Computed values

At the HSE level, Mg3Se2Te (Imm2) shows a lowest optical phonon frequency at Γ (imaginary shown as negative) of 62.45 cm⁻¹. At the r²SCAN level, KLuTe2 (R-3m) shows a CBM effective mass of 0.46 m₀. According to SCAN, CsScSe2 (R3m) (remark: doubtful: it includes the strain energy of another functional's geometry) has a ΔHf of -1.80 eV/atom. At the LDA level, InSnTe (R-3m) shows a cell volume per atom of 34.2 Å3/atom. In experiments on Pt7Cu (Fm-3m), the volume is 14.77 Å³/atom (diffraction). According to PET-OMat-S (machine-learned potential), Pt7Cu (Fm-3m) has a cell volume per atom of 15.2 Å3/atom. At the LDA level, CsBC (P-6m2) shows a DOS within ~0.2 eV of EF of 0.084 states/eV per atom. At the PET-OMat-S (machine-learned potential) level, TaNb3W2Zn2 (I4mm) shows a modulus of rigidity (Hill average) of 73.43 GPa, an isotropic Young's modulus in the Voigt–Reuss–Hill (VRH) scheme of 193.4 GPa, a highest Gamma-point phonon wavenumber of the calculated cell of 228.2 cm⁻¹, a mixing enthalpy with respect to P4/mmm Nb2WZn and P4/mmm Ta2WZn of 0.692 meV per atom, a Poisson's ratio (Voigt–Reuss–Hill average) of 0.317 and a speed of sound (longitudinal, polycrystalline) of 4.810 km s⁻¹. According to MN15, In2PSb (I-42d) has a theoretical direct band gap of 1.526 eV. According to r²SCAN, YSc3C2S2 (P3m1) (remark: doubtful: so small a gap may close between the k-points) has a theoretical band gap Eg of 0.10 eV. According to LDA, TaNbCo6Al4 (I4/mmm) (-0.75% equibiaxial strain in (001)) has a DOS within ~0.4 eV of EF of 0.590 states/eV per atom. At the r2SCAN+SOC level, Nb2Ga (P-62m) shows a ΔHf of -0.27 eV/atom. According to GGA-PBEsol, RbNa2AgS2 (Pnnm) has a bulk elastic modulus of 14 GPa. At the r²SCAN level, K4CdAs2 (R-3m) (at a pressure of 6 GPa) shows a CBM effective mass of 0.28 m₀. At the r²SCAN level, AlW2Mo5 (I4/mmm) shows a DOS within ~0.2 eV of EF of 0.650 states/eV per atom. According to r²SCAN, YCo2Ge2 (Fmmm) has a cell volume per atom of 15.5 Å3/atom. At the r²SCAN level, CsRb3O4 (C2) shows a mass density of 4.072 g cm⁻³, a mean nearest-neighbour distance of 2.168 angstrom, a unit-cell edge length a of 7.207 angstrom, a cell length b of 7.415 angstrom, a c-axis length of 6.926 angstrom and a ∠(a, c) of the conventional cell of 92.65 °. According to PET-OMat-S (machine-learned potential), Ti8Mo2CuNi (I4/mmm) has a lowest optical phonon frequency at Γ (imaginary shown as negative) of 42.54 cm⁻¹. According to HSE, NaCaAsO4 (I-4) has a theoretical band gap Eg of 5.59 eV. In the lab, unstrained MgMoN2 (P63/mmc) shows a volume of 9.68 Å³/atom (298 K, diffraction). At the GGA-PBEsol level, layered hexagonal MgMoN2 (-1.5% equibiaxial strain in (10-10)) shows a cell volume per atom of 9.3 Å3/atom. At the rev-vdW-DF2 level, CsRbAu2Cl2F4 (Cm) (remark: doubtful) shows a mh* (harmonic average over directions) of 2.998 m₀. According to GFN1-xTB (tight binding), Ge4C (R3m) has a DOS within ~0.2 eV of EF of 0.131 states/eV per atom. At the r²SCAN level, HfCoZn (Cmcm) (uniaxial [100] strain of +1.5%, laterally clamped) shows a DOS within ~0.2 eV of EF of 0.494 states/eV per atom, a strain energy per atom of 2.458 meV per atom and a uniaxial normal stress (compression negative) of 3.562 GPa. At the WC level, Ti3W3Au2 (R32) (remark: doubtful: it includes the strain energy of another functional's geometry) shows a ΔHf of -0.10 eV/atom. At the LDA level, MgTi2C (R3m) shows a cell volume per atom of 14.8 Å3/atom.